How well do first-principles methods describe rock-salt ScSb (Fm-3m)?

Lattice constant a. Calculations give 5.89 Å with PBE, 5.805 Å with PBEsol, 5.753 Å with LDA and 5.882 Å with r2SCAN. In the lab it is 5.86 Å (rock-salt), 5.834 Å (295 K, powder X-ray diffraction), 5.852 Å (diffraction) and 5.859 Å (NaCl type).

Bulk modulus. Calculations give 69.1 GPa with optB88-vdW, 73 GPa with r2SCAN+rVV10, 73.3 GPa with the RPA on the bulk modulus (on r2SCAN's orbitals), 57.15 GPa with vdW-DF2, 72.15 GPa with HSE06, 67.99 GPa with PET-OMAD-S (machine-learned potential), 72.1 GPa with PBEsol, 78.06 GPa with LDA, 65.94 GPa with MACE-MPA-0 (machine-learned potential), 63.17 GPa with revPBE, 71.69 GPa with AM05, 61.32 GPa with RPBE, 66.08 GPa with PBE and 70.65 GPa with r2SCAN. In the lab it is 58 GPa.